{"formula": "Ca2Pd3Cu", "sg": "R-3m", "xc": "DFT-PBEsol", "resistivity times mean free path, ρλ (in the basal plane) [10⁻¹⁶ Ω m²]": 17.02, "resistivity times mean free path, ρλ (along c) [10⁻¹⁶ Ω m²]": 15.09, "Poisson's ratio (Hill average)": 0.316, "longitudinal speed of sound in a polycrystal [km/s]": 4.692, "transverse speed of sound in a polycrystal [km/s]": 2.433, "elastic Debye temperature [K]": 310.6}
{"formula": "hexagonal PdInBi", "sg": "P63mc", "xc": "MS-B86bl", "volume [Å³/atom]": 24.3}
{"formula": "Co3Al", "sg": "Pm-3m", "xc": "PBEsol+DMFT", "largest lasting moment of a d shell in the paramagnet [μB]": 0.714, "largest instantaneous moment of a d shell [μB]": 1.551, "mass enhancement of the quasiparticles": 2.305}
{"formula": "orthorhombic Y3SeP2", "sg": "Immm", "xc": "DFT (r2SCAN)", "volume [Å³/atom]": 23.2}
{"formula": "rhombohedral La2Si2Te", "sg": "R-3m", "xc": "hybrid DFT (HSE06)", "volume [Å³/atom]": 26.2}
{"formula": "ZrAgAl", "sg": "P-6m2", "case": "+1.5% uniaxial strain along [0001]", "xc": "DFT (r2SCAN)", "mean transverse strain [%]": -0.430}
{"formula": "monoclinic Sc2Se3", "sg": "C2/m", "xc": "hybrid DFT (HSE06)", "lowest optical phonon at the zone centre (negative if imaginary) [cm⁻¹]": 62.88}
{"formula": "tetragonal Ag2Cu2TiTe4", "sg": "I-42m", "xc": "MACE-MPA-0 (machine-learned potential)", "volume [Å³/atom]": 27.3}
{"formula": "antifluorite Li2O", "xc": "PET-OMat-S (machine-learned potential)", "mean lattice thermal conductivity at 300 K [W/(m K)]": 20.06, "mean lattice thermal conductivity at 300 K with a single isotope of each element [W/(m K)]": 20.76}
{"formula": "orthorhombic SnVGe2", "sg": "Pmc21", "xc": "MGGAC", "remark": "doubtful", "density of states within about 0.2 eV of the Fermi level [states/eV per atom]": 0.674}
{"formula": "rhombohedral Hf2CS", "sg": "R3m", "xc": "hybrid DFT (HSE06)", "remark": "doubtful: it includes the strain energy of another functional's geometry", "formation energy [eV/atom]": -1.46}
{"formula": "cubic Gd3YO", "sg": "Pm-3m", "case": "pressurized to 0.5 GPa", "xc": "hybrid DFT (HSE06)", "volume [Å³/atom]": 25.9}
{"formula": "tetragonal CsCuC2", "sg": "P4/mmm", "xc": "hybrid DFT (HSE06)", "volume [Å³/atom]": 29.0}
{"formula": "theta-Ni2Si", "sg": "P63/mmc", "xc": "hybrid DFT (HSE06)", "theoretical band gap [eV]": 0.00, "measured": "Ni2Si (Pnma): band gap 0 eV (metallic, no gap)"}
{"formula": "trigonal K3LuBi2O8", "sg": "P-3m1", "xc": "SevenNet-0 (machine-learned potential)", "lowest optical phonon at the zone centre (negative if imaginary) [cm⁻¹]": -84.04}
{"formula": "tetragonal Li2TlI3", "sg": "P-4m2", "case": "pressurized to 4 GPa", "xc": "DFT (r2SCAN)", "lattice constant a [Å]": 4.132, "lattice constant c [Å]": 10.38, "density [g/cm³]": 5.612, "mean distance to the nearest neighbour [Å]": 2.769, "shortest distance from I to its first shell of neighbours [Å]": 2.607, "longest distance from I to its first shell of neighbours [Å]": 2.635}
{"formula": "rhombohedral Sc2ZnO4", "sg": "R3m", "case": "pressurized to 4 GPa", "xc": "DFT (r2SCAN)", "lowest optical phonon at the zone centre (negative if imaginary) [cm⁻¹]": 96.14, "mean lattice thermal conductivity at 300 K [W/(m K)]": 8.662, "lattice thermal conductivity across the c axis at 300 K [W/(m K)]": 9.734, "lattice thermal conductivity along the c axis at 300 K [W/(m K)]": 6.518, "mean lattice thermal conductivity at 300 K with a single isotope of each element [W/(m K)]": 8.759}
{"formula": "rutile VO2", "xc": "hybrid DFT (HSE06)", "lowest optical phonon at the zone centre (negative if imaginary) [cm⁻¹]": -201.1}
{"formula": "monoclinic PtSSe", "sg": "C2/m", "case": "+1.2% isotropic strain within the (100) plane", "xc": "r2SCAN+D3(BJ)", "volume [Å³/atom]": 21.5}
{"formula": "Al4P3As", "sg": "Pmm2", "xc": "PET-OMat-S (machine-learned potential)", "elastic Debye temperature [K]": 488.1}
{"formula": "tetragonal AgIn5", "sg": "P4/mmm", "xc": "DFT-PBEsol", "density of states within about 0.2 eV of the Fermi level [states/eV per atom]": 0.415, "Drude plasma energy (mean over directions) [eV]": 9.268, "Drude plasma energy (in the basal plane) [eV]": 9.443, "Drude plasma energy (along c) [eV]": 8.908, "resistivity times mean free path, ρλ (mean over directions) [10⁻¹⁶ Ω m²]": 7.874, "resistivity times mean free path, ρλ (in the basal plane) [10⁻¹⁶ Ω m²]": 7.586}
{"formula": "tetragonal HfNb2Pt", "sg": "P42/mmc", "case": "at the lattice parameters of TiNb2Pt", "xc": "DFT (r2SCAN)", "mean distance to the nearest neighbour [Å]": 2.632, "mean distance from the Hf site to its 14 nearest neighbours [Å]": 2.981}
{"formula": "orthorhombic CaGa2Se2Te2", "sg": "Cccm", "xc": "DFT (r2SCAN)", "volume [Å³/atom]": 28.9}
{"formula": "cubic PbTiO3", "sg": "Pm-3m", "xc": "DFT (LDA)", "volume [Å³/atom]": 11.8, "measured": "PbTiO3 (P4mm): volume 12.67 Å³/atom (158 K, diffraction)"}
{"formula": "tetragonal CeScSi", "sg": "I4/mmm", "xc": "TM", "remark": "doubtful: it includes the strain energy of another functional's geometry", "formation energy [eV/atom]": -0.58}
{"formula": "rhombohedral Ge7STe6", "sg": "R-3m", "xc": "DFT-PBEsol", "remark": "doubtful: the gap is so narrow that the bands may be crossed or inverted", "theoretical smallest direct gap [eV]": 0.099}
{"formula": "rhombohedral Sn5S4Se", "sg": "R-3m", "xc": "DFT (r2SCAN)", "density [g/cm³]": 5.312, "mean distance to the nearest neighbour [Å]": 2.918, "lattice constant a [Å]": 4.138, "lattice constant c [Å]": 50.64, "mean distance from the Sn site to its 6 nearest neighbours [Å]": 2.926}
{"formula": "rhombohedral YHgNS", "sg": "R-3m", "xc": "rVV10", "volume [Å³/atom]": 20.1}
{"formula": "cubic LaYIr4", "sg": "F-43m", "xc": "SevenNet-0 (machine-learned potential)", "longitudinal speed of sound in a polycrystal [km/s]": 3.916, "transverse speed of sound in a polycrystal [km/s]": 1.519, "elastic Debye temperature [K]": 192.6}
{"formula": "half-Heusler ZrIrSb", "case": "-1.2% isotropic strain within the (001) plane", "xc": "DFT (r2SCAN)", "theoretical smallest direct gap [eV]": 2.123, "measured": "unstrained ZrIrSb (F-43m): smallest direct gap 1.9 eV (powder, diffuse reflectance)"}
{"formula": "Cr6PdPtN2", "sg": "Fm-3m", "case": "+2.25% shear strain between [001] and [110]", "xc": "DFT (r2SCAN)", "remark": "doubtful: two programs disagree under PBEsol", "net magnetic moment [μB/atom]": 1.18}
{"formula": "Ga4Se3S5", "sg": "P1", "case": "+2.4% biaxial strain in the (001) plane, other dimensions held", "xc": "PET-OMat-S (machine-learned potential)", "energy relative to the unstrained cell [meV/atom]": 5.181, "mean in-plane stress, positive in tension [GPa]": 1.016}